DFT results

PtNi4Zn in Cmmm, spins ferromagnetic; DFT (PBEsol); a: 3.608 Å; cell parameter along the b axis: 10.71 Å; unit-cell parameter c: 3.604 Å; density ρ: 11.81 g/cm^3; average nearest-neighbor distance ⟨dNN⟩: 2.468 Å
Ca3 O1 Si1 in Imma, +2% uniaxial strain along [100]; hybrid DFT (HSE06); a: 6.787 Å; cell parameter along the b axis: 9.384 Å; unit-cell parameter c: 6.654 Å; density ρ: 2.575 g/cm^3; average nearest-neighbor distance ⟨dNN⟩: 2.516 Å; minimum first-shell distance around Si: 3.098 Å [observed: Ca3 O1 Si1 (Imma): a = 6.67, b = 9.43, c = 6.67 Å (powder X-ray diffraction, on the paper's own axes)]
Be1 Cl6 Ge1 K1 Na1 in R3, +1% biaxial strain in the (0001) plane; hybrid DFT (HSE06); a: 6.884 Å; unit-cell parameter c: 21.63 Å; density ρ: 2.000 g/cm^3; average nearest-neighbor distance ⟨dNN⟩: 2.317 Å; minimum first-shell distance around Na: 2.876 Å; longest Na bond length in the first coordination shell: 2.963 Å
IrAg2CuAl4 in P3m1, +1% biaxial strain in the (0001) plane; DFT (r2SCAN); a: 4.267 Å; unit-cell parameter c: 8.058 Å; density ρ: 7.572 g/cm^3; average nearest-neighbor distance ⟨dNN⟩: 2.552 Å; minimum first-shell distance around Cu: 2.464 Å; longest Cu bond length in the first coordination shell: 2.903 Å
fergusonite LuTaO4 in C2/c, -0.5% biaxial strain in the (001) plane; hybrid DFT (HSE06); a: 6.888 Å; cell parameter along the b axis: 10.82 Å; unit-cell parameter c: 5.030 Å; density ρ: 9.778 g/cm^3; average nearest-neighbor distance ⟨dNN⟩: 1.955 Å; minimum first-shell distance around O: 1.860 Å [observed: unstrained LuTaO4 (phase not stated): density = 9.75 g/cm³]
Ru6 Ta1 Ti5 in Cmmm, -1% biaxial strain in the (100) plane; DFT (r2SCAN); a: 4.405 Å; cell parameter along the b axis: 12.96 Å; unit-cell parameter c: 6.103 Å; density ρ: 9.788 g/cm^3; average nearest-neighbor distance ⟨dNN⟩: 2.634 Å; minimum first-shell distance around Ru: 2.628 Å
C14H8Se2 in P21/c, at 1.5 GPa; HSE06+D3; a: 11.68 Å; cell parameter along the b axis: 5.870 Å; unit-cell parameter c: 7.842 Å; density ρ: 2.171 g/cm^3; average nearest-neighbor distance ⟨dNN⟩: 1.223 Å; minimum first-shell distance around Se: 1.866 Å [observed: C14H8Se2 (P21/c): a = 12.037, b = 6.025, c = 8.42 Å (on the paper's own axes)]
Ba1 In6 Zn1 in P4/mmm; DFT (r2SCAN); a: 5.028 Å; unit-cell parameter c: 8.765 Å; density ρ: 6.681 g/cm^3; average nearest-neighbor distance ⟨dNN⟩: 2.998 Å
As2 Ga1 In6 Sb5 in R3m; DFT (r2SCAN); a: 4.511 Å; unit-cell parameter c: 77.39 Å; density ρ: 5.542 g/cm^3; average nearest-neighbor distance ⟨dNN⟩: 2.723 Å
Al2 Mo1 Rh3 in P4/mmm, -1.5% uniaxial strain along [001]; DFT (r2SCAN); a: 2.881 Å; unit-cell parameter c: 9.790 Å; density ρ: 9.373 g/cm^3; average nearest-neighbor distance ⟨dNN⟩: 2.576 Å; minimum first-shell distance around Mo: 2.749 Å; longest Mo bond length in the first coordination shell: 2.881 Å
Co4 K1 Rb1 Te4 in C2/m, no spin; DFT (PBEsol); a: 15.91 Å; cell parameter along the b axis: 3.840 Å; unit-cell parameter c: 7.678 Å; density ρ: 6.350 g/cm^3; average nearest-neighbor distance ⟨dNN⟩: 2.682 Å
Al1 Co5 Ir1 Mo1 in Amm2, -1% biaxial strain in the (100) plane; DFT (r2SCAN); a: 4.128 Å; cell parameter along the b axis: 5.053 Å; unit-cell parameter c: 8.800 Å; density ρ: 11.04 g/cm^3; average nearest-neighbor distance ⟨dNN⟩: 2.455 Å; minimum first-shell distance around Mo: 2.436 Å
Ge1 Mg1 O3 in P4mm; r2SCAN+D3(BJ); a: 3.466 Å; unit-cell parameter c: 4.610 Å; density ρ: 4.346 g/cm^3; average nearest-neighbor distance ⟨dNN⟩: 1.850 Å; smallest separation between any magnesium atom and another atom: 2.071 Å [observed: Ge1 Mg1 O3 (ilmenite, R-3): density = 4.97 g/cm³]
Ge1 Hf1 O8 Si2 in P3, -0.8% biaxial strain in the (0001) plane; DFT (r2SCAN); a: 5.237 Å; unit-cell parameter c: 9.269 Å; density ρ: 3.283 g/cm^3; average nearest-neighbor distance ⟨dNN⟩: 1.650 Å; minimum first-shell distance around Hf: 1.924 Å; longest Hf bond length in the first coordination shell: 1.937 Å
Ag1 Cu2 In1 Ni2 in P3m1; DFT (PBEsol); a: 4.188 Å; unit-cell parameter c: 5.244 Å; density ρ: 9.741 g/cm^3; average nearest-neighbor distance ⟨dNN⟩: 2.547 Å
Au1 La2 Ni2 in Cmmm, -2.4% biaxial strain in the (001) plane; DFT (r2SCAN); a: 3.874 Å; cell parameter along the b axis: 13.61 Å; unit-cell parameter c: 3.967 Å; density ρ: 9.400 g/cm^3; average nearest-neighbor distance ⟨dNN⟩: 2.669 Å; minimum first-shell distance around Au: 2.691 Å
Cd3 S1 Se3 Zn1 in P3m1, -0.75% uniaxial strain along [1-100]; hybrid DFT (HSE06); a: 4.190 Å; unit-cell parameter c: 13.93 Å; density ρ: 5.238 g/cm^3; average nearest-neighbor distance ⟨dNN⟩: 2.557 Å; minimum first-shell distance around Cd: 2.546 Å; longest Cd bond length in the first coordination shell: 2.647 Å
Cu3 P1 Se4 in Pmn21, +3% uniaxial strain along [100]; DFT (r2SCAN); a: 7.905 Å; cell parameter along the b axis: 6.582 Å; unit-cell parameter c: 6.347 Å; density ρ: 5.405 g/cm^3; average nearest-neighbor distance ⟨dNN⟩: 2.319 Å; minimum first-shell distance around P: 2.262 Å [observed: Cu3 P1 Se4 (Pmn21): a = 7.697, b = 6.661, c = 6.381 Å (diffraction, on the paper's own axes)]
C14H18Ag2Cl4N2 in C2/m, -3% biaxial strain in the (001) plane; HSE06+D3; a: 17.22 Å; cell parameter along the b axis: 6.598 Å; unit-cell parameter c: 8.252 Å; density ρ: 2.149 g/cm^3; average nearest-neighbor distance ⟨dNN⟩: 1.301 Å; minimum first-shell distance around N: 1.344 Å
Au3 La2 Pd2 in C2/m, +1.5% biaxial strain in the (010) plane; DFT (r2SCAN); a: 10.23 Å; cell parameter along the b axis: 4.314 Å; unit-cell parameter c: 7.388 Å; density ρ: 11.71 g/cm^3; average nearest-neighbor distance ⟨dNN⟩: 2.877 Å; minimum first-shell distance around Au: 2.796 Å
1T-TiTe2, -2% biaxial strain in the (11-20) plane; r2SCAN+D3(BJ); a: 3.729 Å; unit-cell parameter c: 6.426 Å; density ρ: 6.411 g/cm^3; average nearest-neighbor distance ⟨dNN⟩: 2.736 Å; minimum first-shell distance around Ti: 2.736 Å; longest Ti bond length in the first coordination shell: 2.758 Å [observed: unstrained TiTe2 (P-3m1): density = 6.28 g/cm³; unstrained TiTe2 (hexagonal, P-3m1): a = 3.782, c = 6.552 Å]
Al3 Ir1 Ta2 in P63/mmc, at 16 GPa; DFT (r2SCAN); a: 5.009 Å; unit-cell parameter c: 7.872 Å; density ρ: 12.33 g/cm^3; average nearest-neighbor distance ⟨dNN⟩: 2.577 Å; minimum first-shell distance around Ta: 2.828 Å; longest Ta bond length in the first coordination shell: 3.097 Å
Cl6 Cr1 Rb1 V1 in P-31c, +0.5% biaxial strain in the (0001) plane; hybrid DFT (HSE06); a: 6.349 Å; unit-cell parameter c: 14.81 Å; density ρ: 2.576 g/cm^3; average nearest-neighbor distance ⟨dNN⟩: 2.483 Å; minimum first-shell distance around Cl: 2.363 Å; longest Cl bond length in the first coordination shell: 2.494 Å
La6IrO12 in R-3; DFT (PBEsol); a: 10.22 Å; unit-cell parameter c: 9.845 Å; density ρ: 6.809 g/cm^3; average nearest-neighbor distance ⟨dNN⟩: 2.189 Å
Co3 Ni1 Si6 Ta2 in R3m, at 12 GPa; DFT (r2SCAN); a: 3.754 Å; unit-cell parameter c: 38.49 Å; density ρ: 8.123 g/cm^3; average nearest-neighbor distance ⟨dNN⟩: 2.271 Å; minimum first-shell distance around Ni: 2.295 Å; longest Ni bond length in the first coordination shell: 2.305 Å
Cr2 Hf3 In3 in Immm, no spin; DFT (PBEsol); a: 4.443 Å; cell parameter along the b axis: 4.365 Å; unit-cell parameter c: 15.11 Å; density ρ: 11.15 g/cm^3; average nearest-neighbor distance ⟨dNN⟩: 2.763 Å
PbNb6S16 in Amm2; DFT (r2SCAN); a: 4.730 Å; cell parameter along the b axis: 12.82 Å; unit-cell parameter c: 17.50 Å; density ρ: 3.999 g/cm^3; average nearest-neighbor distance ⟨dNN⟩: 2.378 Å; minimum first-shell distance around Pb: 2.842 Å
C48H26N20 in P-1, at 4.5 GPa; rVV10; a: 6.438 Å; cell parameter along the b axis: 9.817 Å; unit-cell parameter c: 13.70 Å; density ρ: 1.740 g/cm^3; average nearest-neighbor distance ⟨dNN⟩: 1.159 Å; minimum first-shell distance around N: 1.027 Å [observed: C48H26N20 (P-1): a = 6.886, b = 10.615, c = 14.45 Å (single crystal, 200 K, single-crystal X-ray diffraction, on the paper's own axes)]
Fe6 Ge1 Mn1 in P-6m2; DFT (r2SCAN); a: 5.245 Å; unit-cell parameter c: 4.267 Å; density ρ: 7.558 g/cm^3; average nearest-neighbor distance ⟨dNN⟩: 2.518 Å; minimum first-shell distance around Mn: 2.624 Å; longest Mn bond length in the first coordination shell: 2.663 Å
Mn2 Se6 Ti1 in P-3m1, at 3 GPa; r2SCAN+rVV10; a: 3.520 Å; unit-cell parameter c: 16.74 Å; density ρ: 5.839 g/cm^3; average nearest-neighbor distance ⟨dNN⟩: 2.487 Å; minimum first-shell distance around Ti: 2.537 Å; longest Ti bond length in the first coordination shell: 2.537 Å
Sr2Pt4Ga3Al in P-4m2; DFT (r2SCAN); a: 4.239 Å; unit-cell parameter c: 10.88 Å; density ρ: 10.13 g/cm^3; average nearest-neighbor distance ⟨dNN⟩: 2.692 Å; minimum first-shell distance around Al: 2.550 Å; longest Al bond length in the first coordination shell: 2.550 Å
Cl1 P1 Ta1 in Cm, -1% biaxial strain in the (001) plane; r2SCAN+D3(BJ); a: 16.18 Å; cell parameter along the b axis: 3.289 Å; unit-cell parameter c: 6.665 Å; density ρ: 7.315 g/cm^3; average nearest-neighbor distance ⟨dNN⟩: 2.414 Å; minimum first-shell distance around Ta: 2.405 Å